DFT results

Pd₂Sn (#189) by HISS -> DOS within ~0.4 eV of EF 0.212 states/eV per atom
Co₂GaW (#123), neutral antisite Ga on the W sublattice, 32-atom cell by DFT-PBEsol -> DOS within ~0.4 eV of EF 0.655 states/eV per atom
AuCu₄Ga₃Y₂ (#115), neutral Ga vacancy (5-fold site), 30-atom cell by WC -> DOS within ~0.4 eV of EF 0.539 states/eV per atom
TiMo5Ir2 (P-4m2), neutral Ti vacancy, 32-atom cell by DFT-r2SCAN -> DOS within ~0.4 eV of EF 0.909 states/eV per atom
NbPt₃ (#11) by SOGGA -> DOS within ~0.4 eV of EF 0.523 states/eV per atom
As₄La₅S (#69), Bi substituting for As (site 1 of 2), 1 in 12 by DFT-r2SCAN -> DOS within ~0.4 eV of EF 0.247 states/eV per atom
InMg₁₂Sn₃ (#123), neutral Mg vacancy (site 5 of 5), 32-atom cell by r2SCAN+rVV10 (remark: doubtful) -> DOS within ~0.4 eV of EF 0.335 states/eV per atom
Pd₁₂V (#204) by rev-vdW-DF2 -> DOS within ~0.4 eV of EF 1.266 states/eV per atom
Ge₂NpRh₂ (#139), Si substituting for Ge, 25% Si by DFT-HSE06 -> DOS within ~0.4 eV of EF 0.328 states/eV per atom, near-EF spin polarization 5.26 %, total spin magnetic moment of the cell 8.62 Bohr magnetons, maximum site-projected spin moment 3.854 Bohr magnetons
AgMn₃N (#115) by BEEF-vdW -> DOS within ~0.4 eV of EF 0.833 states/eV per atom, maximum site-projected spin moment 3.414 Bohr magnetons; vs measured: AgMn3N (Pm-3m): ordered moment = 3.1 μB (powder, for Mn, 4.2 K, neutron diffraction)
Pt7In (Fm-3m), Hg substituting for In, 1 in 4 by OFR2 -> DOS within ~0.4 eV of EF 1.027 states/eV per atom
IrAl3 (Cmcm) by DFT-r2SCAN -> DOS within ~0.4 eV of EF 0.190 states/eV per atom